1. VTaC<sub>2</sub> [P4/mmm]: GGA-PBEsol (remark: doubtful: it includes the strain energy of another functional's geometry) formation energy per atom -0.54 eV per atom
2. SrZn<sub>2</sub>P<sub>2</sub> [P-3m1], As on the P site, 1 of 12 replaced: LDA computed largest spacing between adjacent energy levels near the Fermi level 0.680 eV, computed HOMO-LUMO gap 0.680 eV [observed: undoped SrZn2P2 (P-3m1): band gap 1.7 eV (powder, diffuse reflectance)]
3. Sn3SSe5 [Cm], sheet, 1 layer: HSE06@PBE (remark: doubtful) electron affinity χ 4.96 eV
4. In<sub>3</sub>Ag [I4/mmm]: revPBE (remark: doubtful: it includes the strain energy of another functional's geometry) enthalpy of mixing ΔH<sub>mix</sub> with respect to pure I4/mmm indium and I4/mmm silver 40.62 meV per atom
5. Zr<sub>2</sub>NbCN<sub>2</sub> [Imm2], (010) slab, 4.5 Å thick layer: r²SCAN specific surface energy 1.59 J m⁻²
6. cadmium silicon arsenide [R3m], (11-20) slab, 4.1 Å thick layer: MACE-MPA-0 (machine-learned potential) specific surface energy 0.26 J m⁻²
7. In<sub>2</sub>AlGaO<sub>6</sub> [R3], Pb on the Al site, 1 of 4 replaced: PBE+D3(BJ) (remark: doubtful: it includes the strain energy of another functional's geometry) substitution energy 6.70 eV
8. alpha-zirconium monosilicide [Pnma], W on the Zr site, with 12.5% tungsten: GGA-PBEsol mean density of states in a window of roughly ±0.4 eV centred on E<sub>F</sub> 0.390 states/eV per atom
9. CoPdNiSi<sub>6</sub> [P3m1]: r²SCAN (remark: doubtful) mean density of states in a window of roughly ±0.4 eV centred on E<sub>F</sub> 0.177 states/eV per atom
10. B<sub>3</sub>P<sub>2</sub>As [I-4m2]: GFN1-xTB (tight binding) electron effective mass 0.43 mₑ
11. TaNbAsP [Imm2]: PET-OMat-S (machine-learned potential) K<sub>0</sub> 181 GPa
12. NbWSi<sub>4</sub> [C2/m], neutral Si monovacancy (next to 2 Nb, 5 Si and 3 W), vs. pure elements, 36 atoms/cell: SevenNet-l3i5 (machine-learned potential) ΔE<sub>f</sub> 1.70 eV
13. GaBPAs [P3m1], neutral As antisite on the B site, vs. pure elements, 36 atoms/cell: PET-OMat-S (machine-learned potential) ΔE<sub>f</sub> 0.57 eV
14. Au<sub>2</sub>Ag, (0001)-oriented slab, approx. thickness: 14 Å, orientation: {111} (parent cubic basis), substitution: Li for outermost Au: GGA-PBEsol electron work function 3.67 eV
15. zinc-blende aluminum antimonide, (110) slab, 10.9 Å thick layer: GGA-PBEsol ionization potential 4.87 eV [observed: ionisation energy 5.22 eV ((110) face)]
16. Ni2Zn3Si [Fd-3m], neutral Zn vacancy, 24-atom cell: GGA-PBEsol (remark: doubtful) mean density of states in a window of roughly ±0.4 eV centred on E<sub>F</sub> 0.392 states/eV per atom
17. Pt<sub>2</sub>GeSi [Pmc2<sub>1</sub>], (010) slab, 11.9 Å thick layer: revPBE mean density of states in a window of roughly ±0.2 eV centred on E<sub>F</sub> 0.412 states/eV per atom
18. Ge<sub>2</sub>SiN<sub>4</sub> [R3m], In on the Si site (6-fold site), 1 of 4 replaced: LDA computed largest spacing between adjacent energy levels near the Fermi level 1.374 eV, computed HOMO-LUMO gap 0.000 eV
19. D023 hafnium trialuminide, (100) slab, 8.0 Å thick layer: r2SCAN+rVV10 (remark: doubtful: it includes the strain energy of another functional's geometry) specific surface energy 2.03 J m⁻²
20. Fe<sub>2</sub>TeSO<sub>8</sub>F<sub>2</sub> [C2]: GGA-PBEsol (remark: not the ground state) net magnetic moment μ 0.71 μ_B/atom
21. PbCdS<sub>2</sub> [R-3m], (10-10) slab, 4.6 Å thick layer: PBE0@PBE ionization potential 6.19 eV
22. Sn<sub>3</sub>GeSi<sub>2</sub>N<sub>8</sub> [Pm], neutral Si monovacancy (site 1 of 2), vs. pure elements, 28 atoms/cell: PET-OMat-S (machine-learned potential) ΔE<sub>f</sub> 9.82 eV
23. BaCaGa<sub>4</sub>P<sub>4</sub> [P-3m1], (11-20) slab, 7.9 Å thick layer: revPBE computed energy band gap 0.19 eV
24. Sn2PtS4Se2 [P-3m1], neutral Pt-on-Sn antisite, 36-atom cell, from the pure elements: PET-MAD-S 1.6 (machine-learned potential) (remark: doubtful: it includes the strain energy of another functional's geometry) ΔE<sub>f</sub> -0.17 eV